First-principles data

Experiment gives Fe3 La1 O9 Sr2 (P-3c1) an ordered moment of 3.28 μB (for Fe, 5 K, neutron powder diffraction). According to PBEsol, Fe3 La1 O9 Sr2 (No. 164) has an electronic density of states near the Fermi level (within about 0.4 eV) of 0.327 states/eV per atom, a spin polarisation of the electronic states near the Fermi level of -50.89 % and a maximum local spin moment of 2.684 μB.
At the HLE16 level, Ag4 Ba2 S5 Se1 Sn2 Te2 (No. 1) shows an electron band mass of 0.84 mₑ.
At the WC level, Pd3 Rh2 (No. 166) (uniaxial strain ε = +0.8% along [1$\bar{1}$00]) shows an electronic density of states near the Fermi level (within about 0.2 eV) of 1.703 states/eV per atom.
Measurements on NbO2 (I41/a) find a volume of 11.69 Å³/atom (diffraction). At the MACE-MPA-0 (machine-learned potential) level, NbO$_{2}$ (niobium dioxide) (No. 205) shows a volume of 11 Å^3/atom.